| Compound | Symmetry | Case | Theory | Remark | Result | experiment |
|---|---|---|---|---|---|---|
| cubic AgPb | No. 221 | (110) facet, film 10.4 angstroms in thickness | DFT-r2SCAN | - | calculated E_gap 0.00 eV | - |
| Li3FeF6 | P-31m | neutral Li vacancy (site 1 of 2), 30-atom cell, from the pure elements | WC | doubtful: it includes the strain energy of another functional's geometry | formation energy E_f 5.05 eV | - |
| TiMoN2 | - | (10-10) film, about 7 Å thick, with As for the outermost N | DFT-PBEsol | - | E_vac − EF 4.90 eV | - |
| nickeline (nickel monoarsenide) | No. 194 | (11-20) facet, film 7.3 angstroms in thickness | DFT-PBEsol | - | surface energy per unit area 1.17 J/m2 | - |
| trigonal SnSSe | No. 164 | substitutional arsenic on the selenium site (AsSe), site fraction 1/8 | PBE+D3 | doubtful: it includes the strain energy of another functional's geometry | substitution energy 1.55 eV | - |
| rhombohedral Sn3Si5 | No. 160 | substitutional antimony on the silicon site (SbSi) (site 4 of 5), biaxial ε∥ = +1.6% on (0001), doping level 1/20 | DFT (LDA) | - | unit-cell parameter a 4.182 Å; length of lattice vector c 40.11 Å; average distance from the dopant site to its 4 nearest neighbors 2.675 Å; relative change in volume per atom 0.272 % | - |
| Ge3Hf3N8 | C2 | - | DFT (LDA) | - | mean Hf–neighbor distance (4 nearest neighbors) 2.080 Å | - |
| cubic palladium | No. 225 | (111) facet, film 4.5 angstroms in thickness | DFT-PBE | - | E_vac − EF 5.22 eV | work function = 5.67 eV ((111) face, from a review of measurements) |
| cobaltous bromide | - | isolated sheet | MS2 | - | largest local spin magnetic moment μ_spin 2.510 μB | - |
| trigonal Sn2Si3C4Ge | No. 156 | (11-20) facet, film 3.4 angstroms in thickness | DFT (LDA) | - | ionization potential 4.82 eV | - |
| FeAsS | P21/c | - | DFT-PBE | doubtful | unit-cell parameter a 5.748 Å; b lattice parameter 5.679 Å; length of lattice vector c 5.770 Å; theoretical density 6.191 g/cc; mean nearest-neighbor separation 2.260 Å; ∠(a, c) of the conventional cell 112.0 ° | a = 5.761, b = 5.684, c = 5.767 Å (single crystal, 298 K, single-crystal X-ray diffraction, on the paper's own axes), density = 6 g/cm³ (arsenopyrite) |
| SiC | P63/mmc | (10-10) surface, 12.4 Å film | DFT (LDA) | - | surface energy per unit area 3.65 J/m2 | SiC (hexagonal, P63mc): mean surface energy = 3 J/m² |